Calculated properties

- BaSn5 [P6/mmm]: anisotropic Eliashberg theory in PBEsol superconducting critical temperature Tc (anisotropic Migdal–Eliashberg) 3.2 K [expt.: superconducting temperature = 4.4 K (hP6-BaSn5 type)]
- Ta2S [No. 139]: vdW-DF3-opt2 E_f -0.6 eV per atom
- NaBiTe2 [No. 227]: r2SCAN+rVV10 ρ 6.30 g cm⁻³, formation energy ΔEcp relative to the most competing phases -60 meV/atom, cohesion energy 2.81 eV per atom
- pseudobrookite-type Ga2TiO5: r2SCAN+rVV10 with independent particles and HSE06's gap, where absorption reaches 1 per μm (remark: by direct transitions alone, 0.40 eV above the indirect gap) absorption onset (α = 1 μm⁻¹) 5.06 eV
- Na2Si2O5 [Ccc2]: hybrid DFT (HSE06) atomic volume 14 A^3/atom [expt.: Na2Si2O5 (P21/c): volume = 12.80 Å³/atom (diffraction)]
- ZrTe2 [No. 164]: DFT (r2SCAN) RMS Fermi velocity vF,rms 5.23 10⁵ m/s, intraband plasma frequency for a-axis polarisation 2.92 eV, plasma frequency along the b axis 2.92 eV, plasma frequency ωp along c 1.71 eV
- ScZr3 [No. 194]: DFT (r2SCAN) theoretical Eg 0.0 eV
- monoclinic N2O4: rev-vdW-DF2 theoretical Eg 2.6 eV
- Cr2(PO4)(P2O7) [No. 15]: r2SCAN+U ρ 3.24 g cm⁻³, formation energy ΔEcp relative to the most competing phases 12 meV/atom
- Y3RuO7 [No. 20]: DFT (r2SCAN) Λ at κ_cum/κL = 0.5 (r2SCAN phonon BTE, 300 K) 23.2 nm, four-phonon contribution to the total scattering rate of heat-carrying phonons at 300 K (BTE, r2SCAN) 21.0 %
- InAlSeS2 [No. 9]: DFT (r2SCAN) bulk modulus B 26 GPa
- W4Mo5 [No. 139], (3 0 1) surface: DFT (r2SCAN) surface energy per unit area 3.2 J m⁻²
- BaTa2O6 [No. 55]: DFT (r2SCAN) ion-clamped dielectric constant (r²SCAN) 4.51
- CuInTeS [No. 24]: Boltzmann equation in the hybrid HSE06 off-diagonal fraction κOD/κL at 300 K from phonon Boltzmann transport at the HSE06 level 2.06 %, ratio of the largest to the smallest principal lattice thermal conductivity at 300 K calculated with the HSE06 hybrid functional 1.17, κL along the lowest-κL direction (HSE06, 300 K) 4.24 W/(m K), mean relative phonon linewidth at 300 K (HSE06) 2.9 %, orientationally averaged κph at T = 300 K from the BTE with HSE06 force constants 4.60 W/(m K)
- NaDyO2 [I41/amd]: DFT (r2SCAN) E_f -3.1 eV per atom
- In2AlP3 [No. 119]: Boltzmann equation in the hybrid HSE06 off-diagonal fraction κOD/κL at 300 K from phonon Boltzmann transport at the HSE06 level 0.25 %, ratio of the largest to the smallest principal lattice thermal conductivity at 300 K calculated with the HSE06 hybrid functional 1.42, κL along the lowest-κL direction (HSE06, 300 K) 28.6 W/(m K), mean relative phonon linewidth at 300 K (HSE06) 0.5 %, orientationally averaged κph at T = 300 K from the BTE with HSE06 force constants 36.52 W/(m K)
- Ni2InGe [No. 11]: DFT (r2SCAN) bulk modulus B 124 GPa
- Gd3AlO [No. 221], (1 0 0) surface: DFT (r2SCAN) surface energy per unit area 1.1 J m⁻²
- Pd2AsTe [P21/c]: r2SCAN, harmonic RMS displacement of Te along one axis at 298 K (r2SCAN) 0.0993 angstrom
- PbNiO3 [R3c]: DFT (r2SCAN) atomic volume 12 A^3/atom
- TaMo4 [I4/mmm], (107) surface: DFT (r2SCAN) vacuum work function 4.3 eV
- Ga4SnSe7 [No. 7]: G₀W₀@r2SCAN (with r2SCAN's spin-orbit coupling added) theoretical minimum direct band gap (G0W0+SOC) 2.99 eV, theoretical difference between the direct and fundamental band gaps (G0W0+SOC) 0.02 eV
- Ag2HgGeTe4 [No. 82]: G0W0 with the Wannier-Mott model (from r2SCAN) (remark: with the binding by the Wannier-Mott model) theoretical optical band gap (G0W0-BSE) 0.41 eV, G0W0-BSE energy of the first direct exciton 0.41 eV
- MgTi4O9 [No. 12], temperature: 300, mass of: Mg, mass: 2.0: Boltzmann equation in r2SCAN, with Mg's mass set to 2 r2SCAN Boltzmann-transport lattice thermal conductivity κ_lat at 300 K, averaged over x, y and z, with the mass of one element artificially changed 3.75 W/(m K), mean phonon thermal conductivity of the isotopically pure crystal at 300 K from the Boltzmann transport equation in r2SCAN, with the mass of one element altered 3.75 W/(m K), average frequency-normalised phonon broadening at 300 K from Boltzmann transport in r2SCAN with a modified mass for one element 6.23 %, coherence fraction κC/(κP + κC) at 300 K from r2SCAN BTE calculations with one element's mass modified 32.66 %, four-phonon scattering fraction for heat-carrying modes at 300 K from the Boltzmann transport equation with r2SCAN and an altered atomic mass for one element 9.8 %, mean free path above which phonons carry half of the heat at 300 K (Boltzmann transport equation, r²SCAN, altered mass for one element) 7.9 nm
- SrMg5Bi4 [P-3m1]: hybrid DFT (HSE06) theoretical minimum direct band gap 0.67 eV
- KPtPb4 [No. 71]: DFT (r2SCAN) ρ 8.36 g cm⁻³, formation energy ΔEcp relative to the most competing phases 14 meV/atom, cohesion energy 3.22 eV per atom, electronic density of states at the Fermi level N(EF) 0.32 per eV per atom
- Na8BeAl4Si7O24Cl2 [No. 81]: DFT (r2SCAN) bulk modulus B 26 GPa
- Ti2CuGe4 [No. 63], (1 3 1) surface: DFT (r2SCAN) surface energy per unit area 1.4 J m⁻²
- Sc3RuC4 [No. 71], (1 1 2) surface: DFT (r2SCAN) vacuum work function 3.5 eV
- K6Ti2O7 [No. 14]: DFT (r2SCAN) E_f -2.4 eV per atom
- YSnSbO6 [No. 14], temperature: 300, mass of: Sn, mass: 47.9: Boltzmann equation in PET-MAD, on a structure that the potential relaxed and DFT didn't, with Sn's mass set to 47.9 relative coherence contribution to the lattice thermal conductivity at 300 K (BTE, machine-learned potential, mass of one element modified) 7.14 %, Γ_4ph/Γ_total of heat-carrying modes (300 K, MLIP-based BTE, modified mass for one element) 5.5 %, phonon mean free path at 50% cumulative lattice thermal conductivity at 300 K (BTE, machine-learning potential, one element's mass changed) 35.1 nm, a-axis lattice thermal conductivity at 300 K (BTE, machine-learned potential, atomic mass of one element modified) 6.39 W/(m K), MLIP-based phonon thermal conductivity in the b direction at 300 K from Boltzmann transport theory with one element's mass artificially altered 6.08 W/(m K), c-axis lattice thermal conductivity κl at T = 300 K from Boltzmann transport with a machine-learning force field (MLFF) and a modified mass for one atomic species 5.71 W/(m K)
- rocksalt BaTe [No. 225], wavelength: 248, thickness: 2000, diameter: 80, bias: 5, gap: HSE06, bands: semilocal, electron mobility: 30, permittivity: 13: a photodiode's simulation (drift-diffusion from r2SCAN and HSE06, with an input set by hand) (remark: with an input set by hand) photodetector bandwidth 1.95 GHz, quantum efficiency at a wavelength of 248 nm 100 %, bandwidth-efficiency product 1.95 GHz, saturation current density J_sat 145.9 A/cm²